DFT results

Nb5Se8 (C2/m, #12) by r2SCAN+rVV10 -> site magnetic moment (max.) 0.88 Bohr magnetons, net magnetization 0.00 T, modulus of the electron spin polarization P(EF) 0.00 %, energetic preference for ferromagnetism over the lowest-lying alternative ordering -75 meV per magnetic atom
ScBaO3 (Pm-3m, #221) by DFT (r2SCAN) -> site magnetic moment (max.) 0.34 Bohr magnetons, net magnetization 0.16 T, modulus of the electron spin polarization P(EF) 100 %, energetic preference for ferromagnetism over the lowest-lying alternative ordering 24 meV per magnetic atom
Ir2CoCr (Pmm2, #25) by DFT (r2SCAN) (remark: the magnetic order is undecided) -> site magnetic moment (max.) 2.24 Bohr magnetons, net magnetization 0.07 T, modulus of the electron spin polarization P(EF) 40 %
Fe8Zr3Mg (R3m, #160) by DFT (r2SCAN) -> site magnetic moment (max.) 2.50 Bohr magnetons, net magnetization 0.96 T, modulus of the electron spin polarization P(EF) 7 %, energetic preference for ferromagnetism over the lowest-lying alternative ordering 31 meV per magnetic atom
VNbO4 (Pbcn, #60) by hybrid DFT (HSE06) -> site magnetic moment (max.) 1.50 Bohr magnetons, net magnetization 0.18 T, energetic preference for ferromagnetism over the lowest-lying alternative ordering -8 meV per magnetic atom
FeCa3O6 (R-3, #148) by r2SCANh (remark: the magnetic order is undecided) -> site magnetic moment (max.) 2.49 Bohr magnetons, net magnetization 0.36 T, energetic preference for ferromagnetism over the lowest-lying alternative ordering 21 meV per magnetic atom
VAgAs2S6 (P1, #1) by r2SCAN+rVV10 -> site magnetic moment (max.) 1.72 Bohr magnetons, net magnetization 0.11 T, energetic preference for ferromagnetism over the lowest-lying alternative ordering 2 meV per magnetic atom
LuV2O6 (C2/m) by hybrid DFT (HSE06) -> site magnetic moment (max.) 0.72 Bohr magnetons, net magnetization 0.00 T
NbCr3S8 (R-3m, #166) by DFT (r2SCAN) -> site magnetic moment (max.) 2.53 Bohr magnetons, net magnetization 0.36 T, modulus of the electron spin polarization P(EF) 84 %, energetic preference for ferromagnetism over the lowest-lying alternative ordering 35 meV per magnetic atom
Co4K10O9 (P1, #1) by DFT (r2SCAN) -> site magnetic moment (max.) 2.24 Bohr magnetons, net magnetization 0.00 T, energetic preference for ferromagnetism over the lowest-lying alternative ordering -57 meV per magnetic atom
alpha-CoV2O6 (C2/m) by r2SCAN+U -> site magnetic moment (max.) 2.57 Bohr magnetons, net magnetization 0.00 T, energetic preference for ferromagnetism over the lowest-lying alternative ordering -1 meV per magnetic atom [measured: ordered moment = 4.77 μB (for Co, 4 K, neutron powder diffraction), saturation moment per atom = 0.5 μB (powder, in a saturating field, 2 K, SQUID-VSM)]
IrFe3Sc2 (R-3m, #166) by DFT (r2SCAN) -> site magnetic moment (max.) 2.75 Bohr magnetons, net magnetization 0.84 T, modulus of the electron spin polarization P(EF) 29 %, energetic preference for ferromagnetism over the lowest-lying alternative ordering 176 meV per magnetic atom